## tetragonal Hf3Zr3TiN7 (space group #107)
mBEEF results
remark: doubtful: it includes the strain energy of another functional's geometry
heat of formation: -1.8 eV per atom

## monoclinic ordered Al0.5Ga0.5In3N3As (space group #8)
PET-OMat-S (machine-learned potential) results
remark: doubtful: it includes the strain energy of another functional's geometry
excess enthalpy over a mechanical mixture of Pm AlIn3N3As and Pm GaIn3N3As: -0.127 meV atom⁻¹

## 2H-NbSe2 (space group #194), W atom occupying a Nb lattice site (W_Nb), 1 in 8
v2-sregTM results
mean density of states in a window of roughly ±0.4 eV centred on E_F: 0.645 states/eV per atom

## monoclinic Mg4ZnCdO6 (space group #5)
MACE-MPA-0 (machine-learned potential) results
average volume per atom: 10 Å^3/atom

## monoclinic GaAl5P5As (space group #6), Te atom occupying a P lattice site (Te_P) (site 1 of 5), 1 in 10
r²SCAN results
ΔE_sub: 1.7 eV

## tetragonal SrTiO3 (space group #140), H atom occupying a Ti lattice site (H_Ti), 1 in 8
HSE06 results
remark: doubtful: the cell isn't fully relaxed
theoretical largest spacing between adjacent energy levels near the Fermi level: 2.196 eV
theoretical highest occupied to lowest unoccupied eigenvalue gap: 0.000 eV
total magnetic moment per cell: 3 μ_B
maximum spin magnetic moment on a single atom: 0.435 μ_B
measured: undoped SrTiO3 (perovskite, I4/mcm): band gap 3.22 eV (single crystal, 8 K, photoluminescence)

## hexagonal TaW3N4 (space group #187)
r2SCAN+rVV10 results
mean density of states in a window of roughly ±0.4 eV centred on E_F: 0.421 states/eV per atom

## tetragonal TiNb3Ni4 (space group #107)
TM results
remark: doubtful: it includes the strain energy of another functional's geometry
excess enthalpy over a mechanical mixture of P4/nmm TiNi and P4/nmm NbNi: -32.07 meV atom⁻¹

## SnSTe (space group Pmc21)
r2SCAN+D3(BJ) results
average volume per atom: 28 Å^3/atom

## orthorhombic Zr5GaCdIn (space group #46)
PBEsol results
heat of formation: -0.3 eV per atom

## monoclinic MgBiS2Br(100) surface (space group #12), 18.9 Å film
r²SCAN results
ionization potential: 5.5 eV

## monoclinic VPt3S4Se4 (space group #6), 2D slab, 2 layers
HSE06+D3 results
theoretical band-gap energy: 1.0 eV

## MgPbSe2 (space group C2/m), (100) surface, 10.1 Å film
WC results
ionization potential: 4.0 eV

## rhombohedral FeCo4Ga3 (space group #166), neutral Ga vacancy defect (Vac_Ga) (8-fold site), 32-atom cell, from the pure elements
PET-OMat-S (machine-learned potential) results
energy of formation: 2.1 eV

## Fe7Co2 (space group P-3m1)
r²SCAN results
aggregate shear-wave velocity V_S: 3.488 km s⁻¹
elastic Debye temperature θ_D: 513.3 K

## SrPtF6 (space group R-3m)
HSE06 results
average volume per atom: 14 Å^3/atom